Calculated properties

r²SCAN gives PuYCs$_2$O$_6$ [Fm$\bar{3}$m, no. 225] a net spin moment of 0.00 μ_B/atom. r2SCAN+U predicts that MgTi2O4 [P1] has a net spin moment of 0.00 μ_B/atom. r²SCAN predicts that UPu2S6 [Immm] has a net spin moment of 1.11 μ_B/atom. r²SCAN predicts that Fe$_3$MnNb$_2$ [P6$_3$/mmc, no. 194] has a net spin moment of 0.35 μ_B/atom. r²SCAN predicts that Ti3NbSn2 [P-3m1] has a net spin moment of 0.00 μ_B/atom. r²SCAN predicts that Y3FeCo8 [R-3m] has a net spin moment of 1.09 μ_B/atom. r²SCAN gives CoZr$_3$N [Cmcm, no. 63] a net spin moment of 0.16 μ_B/atom. r2SCAN+rVV10 predicts that PuCuFrTe$_3$ [Cmcm, no. 63] has a net spin moment of 0.00 μ_B/atom. r2SCAN+rVV10 gives C$_6$H$_{16}$Cu$_2$F$_4$N$_2$O$_6$P$_2$ [P2$_1$/c, no. 14] a net spin moment of 0.03 μ_B/atom. r²SCAN predicts that Ru$_4$NiTi$_5$ [P4/mmm, no. 123] has a net spin moment of 0.00 μ_B/atom. r2SCAN+U gives Mo$_3$Ca$_2$O$_8$ [P$\bar{1}$, no. 2] a net spin moment of 0.15 μ_B/atom. r²SCAN gives AcNa$_2$K$_2$O$_4$ [C2/m, no. 12] a net spin moment of 0.11 μ_B/atom. r2SCAN+U+rVV10 gives CoBr2·2H2O [C2/m] a net spin moment of 0.00 μ_B/atom. r²SCAN predicts that CoNbTi$_3$ [C2/m, no. 12] has a net spin moment of 0.11 μ_B/atom. r2SCAN+rVV10 gives AgCeKTe$_3$ [P2$_1$/m, no. 11] a net spin moment of 0.00 μ_B/atom. r2SCAN+rVV10 gives Cs2PdRh2S4 [Fmmm] a net spin moment of 0.00 μ_B/atom. r2SCAN+U gives MoMnNaF$_6$ [P$\bar{3}$1c, no. 163] a net spin moment of 0.89 μ_B/atom. r²SCAN gives NpLiF$_6$ [Fm$\bar{3}$m, no. 225] a net spin moment of 0.25 μ_B/atom. r²SCAN gives CeMnSi2 [Cmcm] a net spin moment of 0.00 μ_B/atom. Measurements on it find a saturation moment per atom of 0.5 μB (powder, 4.2 K, magnetisation extrapolated to infinite field). r2SCAN+rVV10 gives PuNaCsBr$_6$ [P$\bar{3}$1c, no. 163] a net spin moment of 0.44 μ_B/atom. r²SCAN gives MgCu2-type Ru$_2$Gd a net spin moment of 1.84 μ_B/atom. Experimentally, Ru2Gd (MgZn2 type, P63/mmc) has a saturation moment per atom of 2.1 μB (0 K). r²SCAN predicts that BiFeMg$_{14}$ [P$\bar{6}$m2, no. 187] has a net spin moment of 0.18 μ_B/atom. r²SCAN predicts that Cr$_2$MnGeSe$_6$ [R3, no. 146] has a net spin moment of 0.00 μ_B/atom. r²SCAN predicts that GaCr3Se5 [C2/m] has a net spin moment of 1.00 μ_B/atom. r²SCAN predicts that IrRhCr [I4mm, no. 107] has a net spin moment of 0.00 μ_B/atom. r2SCAN+U gives NiCs$_2$AtO$_6$ [C2/m, no. 12] a net spin moment of 0.00 μ_B/atom. r²SCAN predicts that Tc$_2$BaCs$_3$O$_8$ [P$\bar{3}$m1, no. 164] has a net spin moment of 0.21 μ_B/atom. r²SCAN predicts that BaCe2MnN4 [Cmcm] has a net spin moment of 0.00 μ_B/atom. r2SCAN+rVV10 gives C$_{12}$H$_8$Br$_2$CoN$_4$ [P$\bar{1}$, no. 2] a net spin moment of 0.00 μ_B/atom. r2SCAN+U gives Ti$_2$Ba$_2$O$_5$ [P4/mmm, no. 123] a net spin moment of 0.00 μ_B/atom. r2SCAN+U gives NaNiTc2O8 [C2/m] a net spin moment of 0.08 μ_B/atom. r²SCAN gives Fe2Ni [Immm] a net spin moment of 2.17 μ_B/atom.